DFT results

Task: estimate the HSE06@PBE result for a 2D slab of Mo₂W₂SeS₃Te₄ (remark: doubtful).
Answer: ionization potential 5.9 eV

Task: estimate the DFT-LDA result for a sheet of HfSn2S5Se (Cm) (1 layer) (remark: doubtful).
Answer: ionization potential 6.6 eV

Task: estimate the HSEsol result for a (101)-oriented film of RbInTe₂ (rubidium indium telluride) (about 8 Å thick, with K for the outermost Rb).
Answer: ionization potential 5.3 eV

Task: estimate the DFT (PBEsol) result for Al₂PAs(112̄0) surface (R3m, #160) (3.9 Å film).
Answer: ionization potential 5.9 eV

Q: What does DFT (PBEsol) give for the (112̄0) surface of GaAl₂P₃ (gallium aluminum phosphide) (P3m1, #156) (9.7 Å film)?
A: The ionization potential is 5.6 eV.

Task: estimate the PBEsol+U result for the (110) surface of rutile TiO2 (P42/mnm) (13.0 Å film).
Answer: ionization potential 7.3 eV
Experiment gives it an ionisation energy of 8.2 eV ((110) face).

Q: What does DFT (PBE) give for the (110) surface of chalcopyrite ZnSnP2 (I-42d) (4.0 Å film)?
A: The ionization potential is 5.3 eV.
In the lab, ZnSnP2 (I-42d) shows an ionisation energy of 5.2 eV.

Q: What does HSE06@PBE give for SiGe₃(112̄0) surface (R3m, #160) (4.0 Å film, hydrogen-capped)?
A: The ionization potential is 5.4 eV.